## Ga2GeCl8 (C2/m)
r²SCAN with spin–orbit coupling results
electronic band gap at the r2SCAN+SOC level: 3.86 eV

## C6H4Cu2N2S2 (Ama2)
r²SCAN with spin–orbit coupling results
electronic band gap at the r2SCAN+SOC level: 1.55 eV

## C11H23Cl2NSi2Ti (P-1)
r²SCAN with spin–orbit coupling results
electronic band gap at the r2SCAN+SOC level: 2.41 eV

## V2YTlO8 (I-4m2)
r²SCAN with spin–orbit coupling results
electronic band gap at the r2SCAN+SOC level: 2.11 eV

## KVO(SO4)2 (P212121)
r²SCAN with spin–orbit coupling results
electronic band gap at the r2SCAN+SOC level: 1.95 eV

## C4H12Cl4Se2Te (P2_1/c)
r²SCAN with spin–orbit coupling results
electronic band gap at the r2SCAN+SOC level: 1.76 eV

## ordered Ba0.5Sr0.5TiO3 (I4mm)
r²SCAN with spin–orbit coupling results
electronic band gap at the r2SCAN+SOC level: 2.26 eV
lab value: Ba0.5Sr0.5TiO3 (alloy, Pm-3m): optical gap 3.05 eV (film, spin-coated at 5500 rpm on Si, annealed at 850 C, Tauc plot from reflectance)

## Ba4BiSbO (I4mm)
r²SCAN with spin–orbit coupling results
electronic band gap at the r2SCAN+SOC level: 0.55 eV

## C11H12ClN3S2 (P-1)
r²SCAN with spin–orbit coupling results
electronic band gap at the r2SCAN+SOC level: 2.68 eV

## Sr2MgB2O6 (R-3m)
r²SCAN with spin–orbit coupling results
electronic band gap at the r2SCAN+SOC level: 5.19 eV
lab value: Sr2MgB2O6 (C2/m): optical gap 7.21 eV (single crystal, UV cut-off edge in transmission)

## C9H5AsS2 (P2_1/c)
r²SCAN with spin–orbit coupling results
electronic band gap at the r2SCAN+SOC level: 1.77 eV

## Ti2GaKO6 (C2/c)
r²SCAN with spin–orbit coupling results
electronic band gap at the r2SCAN+SOC level: 3.95 eV

## C11H13N5O4S (P-1)
r²SCAN with spin–orbit coupling results
electronic band gap at the r2SCAN+SOC level: 3.21 eV

## C15H8ClFO2 (P-1)
r²SCAN with spin–orbit coupling results
electronic band gap at the r2SCAN+SOC level: 2.98 eV

## CaSc2HfS6 (R3)
r²SCAN with spin–orbit coupling results
electronic band gap at the r2SCAN+SOC level: 2.18 eV

## BaKI3 (Cmcm)
r²SCAN with spin–orbit coupling results
electronic band gap at the r2SCAN+SOC level: 3.70 eV